Computed values

S2 Se2 Ti1 W1 in P3m1, trigonal
functional: r²SCAN+D3(BJ)
calculated electronic band gap: 0.00 eV

Ge1 Sb2 Se4 in R$\bar{3}$m, rhombohedral, -2.25% uniaxial strain along [0001], other dimensions held
functional: hybrid DFT (HSE06)
calculated electronic band gap: 0.24 eV

Ge1 O2 in C222$_1$, orthorhombic
functional: hybrid DFT (HSE06)
calculated electronic band gap: 5.39 eV
experiment: Ge1 O2 (rutile, P42/mnm): band gap = 4.68 eV

wurtzite CdO, +2% uniaxial strain along [1-100]
functional: PBE0
calculated electronic band gap: 1.75 eV
experiment: unstrained CdO (Fm-3m): optical gap = 2.2 eV

GaBAs2 in P-4m2, at 9 GPa
functional: DFT (r2SCAN)
calculated electronic band gap: 0.58 eV

CsRb3Au2Bi2 in Pm
functional: DFT (PBEsol)
calculated electronic band gap: 0.81 eV

ordered In$_{0.25}$Ga$_{0.25}$Al$_{0.5}$P in Amm2, orthorhombic
functional: DFT (r2SCAN)
calculated electronic band gap: 1.72 eV

CaMoO4 in P4/nbm
functional: DFT (PBEsol)
calculated electronic band gap: 2.87 eV
experiment: CaMoO4 (tetragonal scheelite, I41/a): band gap = 3.79 eV (powder, UV-vis diffuse reflectance)